Computed values

Compound	Space group	Case	expt.	Theory	Remark	Result
Ca3Ni2Sn7	Cmmm, orthorhombic	-	-	PBEsol	-	bulk modulus 62 GPa
wolframite InNbO4	-	-	-	r2SCAN	-	electronic permittivity by r2SCAN 4.84
Ca3UO6	R-3	-	-	HSE06	-	calculated least direct gap 4.24 eV; calculated band gap with spin-orbit coupling 3.87 eV; density 4.96 g/cm³; energy above competing phases -48 meV/atom
Zr2PS2	R-3m, rhombohedral	-	-	PBEsol	-	phonon-limited resistivity at 300 K along the best direction 46.04 μΩ cm; ratio of the highest to the lowest resistivity by direction 7.67; phonon-limited resistivity at 77 K by Ziman's formula 10.03 μΩ cm; rise of the phonon-limited resistivity with temperature at 300 K 0.367 % per K; Drude lifetime of the electrons at 300 K 5.8 fs; plasma energy in PBEsol 3.60 eV
2H-AgCoO2	-	-	-	r²SCAN+U	-	volume 11 Å³/atom
CaAgSn	P-6m2, hexagonal	-	-	PBEsol	-	density 6.26 g/cm³; states at Fermi level 0.24 per eV per atom
Fe2MnAl	I4/mmm, tetragonal	-	-	r²SCAN+DMFT at 600 K with a fixed double counting	-	resistivity's change with a tenth of the assumed scattering rate 8 %; paramagnet's power factor at 600 K by DMFT 0.0 μW/(cm K²); paramagnet's electronic thermal conductivity at 600 K by DMFT 11.9 W/(m K)
Sr2DyMoO6	P21/c	-	-	HSE06	4f levels left out	calculated band gap 1.2 eV
SmB3O6	C2/c, monoclinic	-	volume = 10.00 Å³/atom (diffraction)	r2SCAN	-	volume 10 Å³/atom
Zn2GeO4	R-3, rhombohedral	-	highest zone-centre phonon = 802 cm⁻¹ (micro-Raman)	HSE06	without LO-TO splitting	highest zone-center phonon 807 cm-1
Mg2ZnAl3	R-3m, rhombohedral	-	-	r2SCAN	-	formation energy 0.0 eV/atom
LaGeSe3	P21/c, monoclinic	-	-	r²SCAN+rVV10	-	formation energy -1.3 eV/atom
cubic Mg2Ge	-	-	band gap = 0.57 eV (optical indirect gap)	HSE06	-	calculated band gap 0.5 eV
Y2FeGaO6(11-3) surface	P21/c, monoclinic	-	-	r²SCAN+U	-	surface energy 1.4 J/m2
SrCdGa	C2/m, monoclinic	-	-	r2SCAN	-	calculated band gap 0.0 eV
wurtz-stannite Cu2CdSnS4	-	-	-	r²SCAN+rVV10	-	formation energy -0.5 eV/atom
Li2BeI4	I-42m, tetragonal	-	-	r²SCAN+rVV10	-	lattice thermal conductivity along a at 300 K by the Boltzmann equation in r2SCAN 0.86 W/(m K); lattice thermal conductivity along b at 300 K by the Boltzmann equation in r2SCAN 0.86 W/(m K); lattice thermal conductivity along c at 300 K by the Boltzmann equation in r2SCAN 1.33 W/(m K); free path beyond which half of the heat is carried at 300 K by the Boltzmann equation in r2SCAN 11.2 nm; mean lattice thermal conductivity with one isotope of each element at 300 K by the Boltzmann equation in r2SCAN 1.02 W/(m K); share of the heat-carrying phonons' scattering that is by four-phonon collisions at 300 K by the Boltzmann equation in r2SCAN 20.7 %
Ca3AgSn3	Imm2	(001) surface	-	r2SCAN	-	surface energy 0.5 J/m2
ordered Mg0.875Cd0.0625Zn0.0625O	P4/mmm, tetragonal	-	-	HSE06	-	volume 10 Å³/atom
CuBe2GaTe4	I-42m, tetragonal	-	-	strained cells' levels (r²SCAN, without spin-orbit coupling)	-	holes' deformation potential 1.7 eV
Bi6MoO12	R-3, rhombohedral	-	-	strained cells' stresses (r²SCAN)	-	longitudinal modulus, as AMSET was given it 105 GPa
Cs2LiNbSe4	Fddd, orthorhombic	-	-	r²SCAN+rVV10 with independent particles and HSE06's gap, at 589 nm	-	birefringence at 589 nm, if that lies below the direct gap 0.113; refractive index at 589 nm, if that lies below the direct gap 2.32
Zr2SnN	P63/mmc, hexagonal	-	-	r²SCAN, with independent particles	-	film's extinction coefficient k at 365 nm 2.56; film's refractive index n at 365 nm 2.13
CsLaTe2	R-3m, rhombohedral	-	-	r²SCAN+rVV10	-	bulk modulus 28 GPa
Cs2ZnI4	Pnma, orthorhombic	-	-	r2SCAN	-	volume 48 Å³/atom
Ca7SiN6	Pbcn, orthorhombic	wavelength: 355, thickness: 2000, diameter: 50, bias: 3, gap: G0W0, bands: semilocal	-	G₀W₀@r²SCAN, without spin-orbit coupling	-	calculated band gap in the photodiode 3.15 eV
Pd2AsSe	P-6m2, hexagonal	-	-	r²SCAN+rVV10	-	shear modulus 23 GPa; Young's modulus 65 GPa
ordered Cd0.5Zn0.5Te0.25Se0.75	C2, monoclinic	-	-	r2SCAN	-	lattice thermal conductivity in its best direction at 300 K by the Boltzmann equation in r2SCAN 5.21 W/(m K); rise in the lattice thermal conductivity in r2SCAN at 300 K with one isotope of each element 1.5 %
Fe3Si(111) surface	P4/mmm, tetragonal	-	-	r2SCAN	-	work function 4.0 eV
rock-salt BaO	Fm-3m, cubic	-	band gap = 4.2 eV (single crystal)	DD-r²SCANH with spin-orbit coupling	-	calculated band gap 4.2 eV
Li5Ca3Zn2	P4/mbm, tetragonal	-	-	r2SCAN	-	density 1.93 g/cm³; energy above competing phases 22 meV/atom; cohesive energy 1.79 eV/atom; states at Fermi level 0.58 per eV per atom
Y3IrAl3Ge2	P-62m, hexagonal	-	-	Eliashberg theory (on r²SCAN's linear response, with PBEsol's spin-orbit correction)	-	Sommerfeld coefficient γ in r2SCAN, with any correction for spin-orbit coupling 6.72 mJ/(mol K²); superconducting temperature by anisotropic Eliashberg theory in r2SCAN, with any correction for spin-orbit coupling 0.0 K; electron-phonon coupling λ 0.29; superconducting temperature by isotropic Eliashberg theory 0.0 K; product of λ and the phonons' mean square energy in r2SCAN, with any correction for spin-orbit coupling 145 meV²; logarithmic mean energy of the phonons that couple in r2SCAN, with any correction for spin-orbit coupling 18.9 meV